Simulation summary

formula & symmetry & system & lab value & functional & remark & result \\
\hline
tetragonal HfZr3S8 & No. 121 & at 1 GPa & - & revPBE & - & conduction-band effective mass 0.26 m_e \\
NbSSe & - & sheet, +0.75% biaxial strain in its plane & - & PET-OMAD-S (machine-learned potential) & - & E_strained − E_unstrained 1.196 meV/atom; average in-plane stress σ2D (+ tensile, − compressive) 0.774 N/m \\
trigonal CrWN2 & No. 164 & - & - & r2SCAN meta-GGA & doubtful & D(E) averaged from about 0.4 eV below to about 0.4 eV above EF 0.551 states/eV per atom \\
PdAg2 & Immm & - & - & PET-OMAD-S (machine-learned potential) & - & volume 15.8 Å³ per atom \\
PbTiO3 & P4mm & +3.6% biaxial strain in the (001) plane & - & DFT-LDA & - & strain component in the direction normal to (001) -4.028 % \\
orthorhombic HgCoF4 & No. 60 & - & - & r2SCAN meta-GGA & - & maximum spin magnetic moment on a single atom 2.760 Bohr magnetons \\
trigonal Y2InN3 & No. 164 & at 5 GPa & - & HSE06+D3(BJ)-ATM & - & calculated minimum vertical band gap 3.034 eV \\
MnFeCo & I4mm & -2% uniaxial strain along [110] & - & MACE-MPA-0 (machine-learned potential) & - & volume 11.1 Å³ per atom \\
orthorhombic PtNiAl2 & No. 31 & -1.5% uniaxial strain along [010] & - & DFT (PBE) & - & longest Al bond length in the first coordination shell 2.928 Å; average Poisson strain 0.382 % \\
hexagonal Zr3Si3N8 & No. 174 & +1.6% biaxial strain in the (0001) plane, other dimensions held & - & HSE06@PBE & - & calculated electronic band gap 3.33 eV \\
monoclinic Cd4SeTe3 & No. 8 & -1.2% biaxial strain in the (100) plane & - & DFT (PBE) & - & volume 33.7 Å³ per atom \\
MoS2 & - & isolated sheet, +2% uniaxial strain along a shortest lattice vector & - & DFT-LDA & - & CBM depth below vacuum 4.69 eV \\
IrWS & Pmn21 & - & - & PET-MAD-S 1.6 (machine-learned potential) & doubtful: it relaxed to a cell whose proportions differ from the given one's by over 8% & shear modulus (VRH average) 54.89 GPa; Young's modulus E in the Hill approximation 150.2 GPa; Poisson's ratio from the Hill-averaged bulk and shear moduli 0.368; aggregate compressional wave velocity VP 4.506 km/s; shear sound speed (polycrystalline) 2.060 km/s; Debye temperature from elastic constants 266.4 K \\
TlNaI2 & P4/mmm & - & - & HSE06 hybrid DFT & - & calculated electronic band gap 2.61 eV \\
In6TeS5 & - & isolated sheet, -0.75% uniaxial strain along a shortest lattice vector & - & HSE06@PBE & - & calculated electronic band gap 2.75 eV \\
cubic AlN & No. 216 & - & a = 4.38 Å (zincblende, metastable polytype); AlN (wurtzite, P63mc): density 3230 kg/m³ (300 K) & DFT (PBE) & - & mass per unit volume 3.196 g/cc; mean nearest-neighbour (NN) spacing 1.905 Å; a-axis lattice constant 4.400 Å; average N-site bond length (4 nearest neighbors) 1.905 Å \\
monoclinic Sc2InAlN4 & No. 10 & +1.8% shear strain between [100] and [010] & - & DFT (PBEsol) & doubtful: the k-points may have missed a band edge, or a crossing of bands & calculated electronic band gap 1.35 eV \\
rhombohedral Sc2InAlO6 & No. 146 & +1% biaxial strain in the (0001) plane & - & MACE-MPA-0 (machine-learned potential) & - & volume 11.5 Å³ per atom \\
HfWSiPd & Pmmm & at 5 GPa & - & SevenNet-l3i5 (machine-learned potential) & doubtful: it relaxed to a cell whose proportions differ from the given one's by over 8% & volume 15.6 Å³ per atom \\
fluorite-type AuAl2 & - & +0.8% uniaxial strain along [001] & unstrained AuAl2 (Fm-3m): volume 18.00 Å³/atom (diffraction) & PBE+D3(BJ) & - & volume 18.0 Å³ per atom \\
cubic Pt & No. 225 & - & C44 76.5 GPa (fcc) & DFT (PBE) & - & single-crystal elastic constant C44 67.09 GPa \\
PtNi3Ge4 & Pmc21 & - & - & r2SCAN meta-GGA & - & D(E) averaged from about 0.4 eV below to about 0.4 eV above EF 0.291 states/eV per atom \\
hexagonal Mn2CuCoGe2 & No. 187 & -0.8% uniaxial strain along [1-100] & - & MACE-MPA-0 (machine-learned potential) & - & volume 13.2 Å³ per atom \\
rhombohedral NbSi3CGe3 & No. 160 & - & - & GFN1-xTB (tight binding) & - & volume 18.8 Å³ per atom \\
Sn4Ge9Si3 & P3m1 & -1.5% uniaxial strain along [0001] & - & DFT (PBEsol) & - & average Poisson strain 0.287 % \\
cubic LiPt & No. 221 & - & - & DFT (PBE) & - & single-crystal elastic constant C44 68.04 GPa; Poisson's ratio from the Hill-averaged bulk and shear moduli 0.313; aggregate compressional wave velocity VP 3.643 km/s; shear sound speed (polycrystalline) 1.901 km/s; Debye temperature from elastic constants 270.5 K \\
orthorhombic IrCoSi2 & No. 31 & - & - & PET-OMat-S (machine-learned potential) & without LO-TO splitting & highest-frequency Γ mode without LO–TO splitting 474 cm-1 \\
orthorhombic KScTi2O6 & No. 38 & - & - & DFT (PBEsol) & - & calculated minimum vertical band gap 2.991 eV \\
tetragonal Hf3ZrO8 & No. 111 & - & - & DFT (PBEsol) & doubtful: two programs disagree under PBEsol & hole effective mass (harmonic mean over directions) 1.270 m_e \\
cubic Li3NbS4 & No. 215 & - & - & DFT (PBEsol) & - & bulk modulus K 12 GPa \\
rhombohedral WSiC2 & No. 160 & - & - & revTPSS & - & D(E) averaged from about 0.2 eV below to about 0.2 eV above EF 0.396 states/eV per atom; average band velocity magnitude at EF 3.357 10⁵ m/s \\
monoclinic SnSi5Ge6 & No. 5 & +1% biaxial strain in the (010) plane & - & DFT (PBE) & - & calculated electronic band gap 0.35 eV \\